First-principles data

CSi₂ (space group P3m1, #156) was studied in DFT (PBEsol) (remark: without LO-TO splitting), where its highest phonon wavenumber at q = 0 (without LO–TO splitting) equals 776 cm-1. rhombohedral BaTiO3 (space group R3m) (+3% uniaxial strain along [0001]) was studied in DFT (PBEsol) (remark: without LO-TO splitting), where its highest phonon wavenumber at q = 0 (without LO–TO splitting) equals 546 cm-1. Measurements on unstrained BaTiO3 (R3m) find a highest zone-centre phonon of 522 cm⁻¹ (single crystal, Raman scattering). rutile SnO₂ (-1% strain applied along the [001] axis) was studied in PET-MAD-S 1.6 (machine-learned potential) (remark: without LO-TO splitting), where its highest phonon wavenumber at q = 0 (without LO–TO splitting) equals 761 cm-1. When unstrained SnO2 (P42/mnm) is measured, the highest zone-centre phonon is 781 cm⁻¹ (Raman). α-quartz GeO₂ was studied in DFT (PBEsol) (remark: without LO-TO splitting), where its highest phonon wavenumber at q = 0 (without LO–TO splitting) equals 902 cm-1. In the lab, it shows a highest zone-centre phonon of 960 cm⁻¹ (Raman). Within DFT (LDA), rock-salt NaCl (space group Fm-3m) (remark: without LO-TO splitting) is found to have a highest phonon wavenumber at q = 0 (without LO–TO splitting) of 190 cm-1. When NaCl (Fm-3m) is measured, the highest zone-centre phonon is 164 cm⁻¹ (film, far-infrared transmission). wurtzite SiC (under 6 GPa pressure) was studied in DFT (PBE) (remark: without LO-TO splitting), where its highest phonon wavenumber at q = 0 (without LO–TO splitting) equals 842 cm-1. Measurements on SiC (3-layer polytype, F-43m) at ambient pressure find a highest zone-centre phonon of 795 cm⁻¹ (Raman). Within DFT (PBEsol), NiAs-type ScTe (remark: without LO-TO splitting) is found to have a highest phonon wavenumber at q = 0 (without LO–TO splitting) of 229 cm-1. rhombohedral GeTe (-2% equibiaxial strain in (0001)) was studied in PET-OMAD-S (machine-learned potential) (remark: without LO-TO splitting), where its highest phonon wavenumber at q = 0 (without LO–TO splitting) equals 116 cm-1. As measured, unstrained GeTe (rhombohedral, R3m) has a highest zone-centre phonon of 122 cm⁻¹ (A1 mode, Raman). SrCd₂Ge₂ (space group I4/mmm, #139) was studied in PET-OMAD-S (machine-learned potential) (remark: without LO-TO splitting), where its highest phonon wavenumber at q = 0 (without LO–TO splitting) equals 216 cm-1. L10 TiAl was studied in DFT (r2SCAN) (remark: without LO-TO splitting), where its highest phonon wavenumber at q = 0 (without LO–TO splitting) equals 310 cm-1. In3BSb4 (space group P-43m) was studied in PET-OMAD-S (machine-learned potential) (remark: without LO-TO splitting), where its highest phonon wavenumber at q = 0 (without LO–TO splitting) equals 443 cm-1. Within PET-OMat-S (machine-learned potential), AgCuAl₂ (space group P4/mmm, #123) (remark: without LO-TO splitting) is found to have a highest phonon wavenumber at q = 0 (without LO–TO splitting) of 302 cm-1. half-Heusler TaRuSb was studied in PET-OMAD-S (machine-learned potential) (remark: without LO-TO splitting), where its highest phonon wavenumber at q = 0 (without LO–TO splitting) equals 217 cm-1. w-AlN (under 8 GPa pressure) was studied in DFT (PBEsol) (remark: without LO-TO splitting), where its highest phonon wavenumber at q = 0 (without LO–TO splitting) equals 749 cm-1. As measured, AlN (F-43m) has a highest zone-centre phonon of 646 cm⁻¹ (film, infrared spectroscopic ellipsometry). Within DFT (PBEsol), TiMoCu2 (space group P4mm) (remark: without LO-TO splitting) is found to have a highest phonon wavenumber at q = 0 (without LO–TO splitting) of 245 cm-1. Within PET-OMat-S (machine-learned potential), TiW₃Al₂C₂ (space group P3m1, #156) (remark: without LO-TO splitting) is found to have a highest phonon wavenumber at q = 0 (without LO–TO splitting) of 660 cm-1. HfMoC (space group R3m) was studied in DFT (PBEsol) (remark: without LO-TO splitting), where its highest phonon wavenumber at q = 0 (without LO–TO splitting) equals 656 cm-1. CuRh (space group P-3m1, #164) was studied in PET-MAD-S 1.6 (machine-learned potential) (remark: without LO-TO splitting), where its highest phonon wavenumber at q = 0 (without LO–TO splitting) equals 243 cm-1. LiBaSb (space group P6₃/mmc, #194) was studied in PET-OMAD-S (machine-learned potential) (remark: without LO-TO splitting), where its highest phonon wavenumber at q = 0 (without LO–TO splitting) equals 325 cm-1. ordered Hf₀.₅Zr₀.₅NbN₂ (space group P-6m2, #187) was studied in DFT (PBEsol) (remark: without LO-TO splitting), where its highest phonon wavenumber at q = 0 (without LO–TO splitting) equals 648 cm-1. Within DFT (PBEsol), rutile IrO₂ (under 3 GPa pressure) (remark: without LO-TO splitting) is found to have a highest phonon wavenumber at q = 0 (without LO–TO splitting) of 773 cm-1. In the lab, IrO2 (rutile, P42/mnm) at ambient pressure shows a highest zone-centre phonon of 752 cm⁻¹ (A1g, highest of Raman-active modes only, Raman scattering). Within DFT (PBEsol), CaF2-type PtGa₂ (+3.38% shear deformation between [110] and [001]) (remark: without LO-TO splitting) is found to have a highest phonon wavenumber at q = 0 (without LO–TO splitting) of 171 cm-1. Within PET-OMAD-S (machine-learned potential), GaAlN2 (space group P4/mmm) (remark: without LO-TO splitting) is found to have a highest phonon wavenumber at q = 0 (without LO–TO splitting) of 642 cm-1. Within DFT (PBEsol), antifluorite Li2Se (space group Fm-3m) (at 4 GPa) (remark: without LO-TO splitting) is found to have a highest phonon wavenumber at q = 0 (without LO–TO splitting) of 397 cm-1. Within DFT (PBEsol), TiW₂ (space group I4/mmm, #139) (remark: without LO-TO splitting) is found to have a highest phonon wavenumber at q = 0 (without LO–TO splitting) of 268 cm-1. Within DFT (PBEsol), rock-salt NaF (space group Fm-3m) (remark: without LO-TO splitting) is found to have a highest phonon wavenumber at q = 0 (without LO–TO splitting) of 243 cm-1. In the lab, it shows a highest zone-centre phonon of 250.5 cm⁻¹. Within DFT (r2SCAN), CdIn₂ (space group Fm-3m, #225) (remark: without LO-TO splitting) is found to have a highest phonon wavenumber at q = 0 (without LO–TO splitting) of 117 cm-1. AuCu3-type YIn3 (space group Pm-3m) was studied in DFT (PBE) (remark: without LO-TO splitting), where its highest phonon wavenumber at q = 0 (without LO–TO splitting) equals 158 cm-1. hcp Mg (space group P63/mmc) (+3% biaxial strain in the (10-10) plane) was studied in PET-OMAD-S (machine-learned potential) (remark: without LO-TO splitting), where its highest phonon wavenumber at q = 0 (without LO–TO splitting) equals 236 cm-1. In the lab, unstrained Mg (hcp, P63/mmc) shows a highest zone-centre phonon of 7.23 THz (290 K, Γ3+ mode, from force-constant fit to measured phonon data). full-Heusler ScNi₂In was studied in PET-OMAD-S (machine-learned potential) (remark: without LO-TO splitting), where its highest phonon wavenumber at q = 0 (without LO–TO splitting) equals 246 cm-1. Within DFT (LDA), HfPdSi (space group F-43m, #216) (remark: without LO-TO splitting) is found to have a highest phonon wavenumber at q = 0 (without LO–TO splitting) of 276 cm-1. Within SCAN, perovskite KMgH₃ (remark: without LO-TO splitting) is found to have a highest phonon wavenumber at q = 0 (without LO–TO splitting) of 1173 cm-1.